First-principles data

| crystal | symmetry | case | theory | remark | calculated minimum direct band gap [eV] | experiment |
|---|---|---|---|---|---|---|
| YPaO4 | I41/amd | (110) surface, 7.5 Å film | r²SCAN0 | - | 5.662 | - |
| rock-salt magnesium selenide (110) surface | #225 | film thickness 5.8 Å | GGA-PBEsol | doubtful: the gap is so narrow that the bands may be crossed or inverted | 0.142 | bulk MgSe (zincblende, F-43m): band gap 4.0 eV |
| ordered CdS0.5Se0.5 | #156 | - | GLLB-SC | - | 1.627 | - |
| Sc2InN3 (10-10) surface | #164 | film thickness 8.4 Å | HSE06+D3(BJ)-ATM | - | 0.835 | - |
| rock-salt magnesium monoxide | - | - | HSEsol | - | 6.091 | band gap 7.5 eV (rocksalt, direct) |
| Ba2S3 (110) surface | #109 | film thickness 4.2 Å | HSE | - | 2.804 | - |
| Rb2SiF6 (rubidium silicofluoride) | #225 | (110) face, film thickness 12.2 Å | r²SCAN | - | 7.700 | - |
| KSr2AsI2 (11-20) surface | #187 | film thickness 6.7 Å | PBEsol+D3(BJ) | - | 0.395 | - |
| CdSnO3 (cadmium metastannate) | #12 | (001) face, film thickness 14.1 Å | HSE06@PBE | - | 2.316 | bulk CdSnO3 (Pnma): band gap 3.0 eV (powder) |
| ordered Zr0.5Hf0.5O2 | #11 | - | HSE06@PBE | - | 6.527 | - |
| ordered Sn0.5Si0.5O2 (100) surface | #82 | film thickness 10.5 Å | HSE06@PBE | - | 4.338 | - |
| Ga2AlPSb2 (11-20) surface | #156 | film thickness 4.2 Å | GGA-PBEsol | - | 1.511 | - |
| CuPt-ordered Ga0.5Al0.5As (11-20) surface | - | film thickness 12.0 Å | HSE06@PBE | - | 1.924 | - |
| Li4OI2 | I4/mmm | - | HSE06@PBE | - | 5.942 | - |
| BiSbSe2Te | #160 | - | r²SCAN+D4 | - | 0.569 | BiSbSe2Te (alloy, R-3m): band gap 0.26 eV (5 K, onset of infrared transmittance) |
| monoclinic GeP | C2/m | - | PBE0@PBE | - | 1.776 | band gap 0.9 eV |
| beta-gallium mononitride (110) surface | - | film thickness 9.5 Å | PBE0@PBE | - | 3.642 | bulk GaN (zinc blende, F-43m): band gap 3.28 eV (direct) |
| MoSeTe | #31 | - | HSEsol | - | 0.180 | - |
| ordered GaTe0.5Se0.5 | #164 | two-dimensional crystal, 3-layer | HSE06@PBE | - | 1.334 | GaTe0.5Se0.5 (alloy, monoclinic, C2/m): band gap 1.8 eV (nanostructure, photoluminescence) |
| AgLiCl2 | R-3m | (10-10) surface, 6.4 Å film | HSE03 | - | 2.437 | - |
| Ga3AlPAs3 | #8 | - | rSCAN | - | 1.428 | - |
| thortveitite-type magnesium diarsenate (110) surface | #12 | film thickness 5.1 Å | HSE06@PBE | doubtful: the cells may differ in a second way, such as a distortion that only some of them made, so their differences needn't come from the stated change | 5.375 | - |
| ordered AlP0.5As0.5 | #160 | - | LDA | - | 2.169 | - |
| β-gallium monosulfide | - | two-dimensional crystal, layer count 1 | HSE06@PBE | - | 3.600 | bulk GaS (P63/mmc): smallest direct gap 2.79 eV (powder, diffuse reflectance) |